First-principles data

titanium indium tin carbide (Ti₄InSnC₂) (space group No. 187) was studied in HSE (remark: without LO-TO splitting), where its highest phonon wavenumber at q = 0 (without LO–TO splitting) equals 638 cm-1.
As measured, C28H12F4N4O2S2 (P-1) at ambient pressure has a volume of 11.58 Å³/atom (298 K, diffraction). C₂₈H₁₂F₄N₄O₂S₂ (space group No. 2) (at 1 GPa) was studied in r²SCAN+D3(BJ) (remark: doubtful: the cell isn't fully relaxed), where its mean atomic volume equals 10.3 Å^3/atom.
Within r²SCAN+rVV10, CdPb₃SSe₃ (space group No. 44) (-1% [100] uniaxial strain) is found to have a harmonic average of the effective mass of holes over crystal directions of 0.230 mₑ, a strain-induced change in total energy of 0.571 meV atom⁻¹ and a uniaxial stress (+ tensile, − compressive) of -0.675 GPa.
Within GW (G₀W₀@r²SCAN), ordered Mg₀.₅Zn₀.₅Co₂S₄ (space group No. 216) ((111) biaxial strain, ε∥ = -3%, ε⊥ = 0) (remark: doubtful: the k-points may have missed a band edge, or a crossing of bands) is found to have a calculated Eg of 1.42 eV.
HfTaW6S12Se4 (space group Imm2) (at 1 GPa) was studied in r²SCAN+D3(BJ), where its cell length a equals 3.242 Å, its b lattice parameter equals 49.49 Å, its lattice parameter c equals 5.612 Å, its D_calc equals 7.979 g cm⁻³, its average nearest-neighbor distance equals 2.454 Å and its d_min(Se–first shell) equals 2.546 Å.
HgLi₂GeS₃Se (space group No. 8) was studied in GGA-PBEsol (remark: without LO-TO splitting), where its highest phonon wavenumber at q = 0 (without LO–TO splitting) equals 399 cm-1.
Within DFT-LDA, C₃₈H₂₂ (space group No. 14) (at 1 GPa) is found to have a harmonic average of the effective mass of holes over crystal directions of 2.580 mₑ.
CH₄N₂Te (space group No. 14) was studied in PBEsol+D3(BJ), where its calculated smallest direct gap equals 3.255 eV.
Within r²SCAN, ordered ZnInAsSe₀.₅S₀.₅ (space group No. 6) ([100], [010] shear strain component = +3.38%) is found to have a photon energy at which the absorption coefficient reaches 10 μm⁻¹ of 2.394 eV, a spectral reflectance at 589 nm of 28.55 %, a refractive index at a wavelength of 589 nm of 3.272, a 589 nm extinction coefficient of 0.257, a refractive index at a wavelength of 193 nm of 1.756 and a 193 nm extinction coefficient of 2.222.
Within r²SCAN, Mn2Ga3 (space group P4/m) (spins alternating (001) planes) is found to have a calculated Eg of 0.00 eV.
Within GGA-PBEsol, magnesium hafnium oxide (Mg₂Hf₇O₁₆) (space group No. 148) is found to have a calculated smallest direct gap of 3.533 eV.
Within r²SCAN, magnesium gold antimonide (MgAuSb) (space group No. 216) (biaxially strained by +2% in the (001) plane) is found to have a softest optical mode frequency at q = 0 (negative if unstable) of 113.6 cm-1.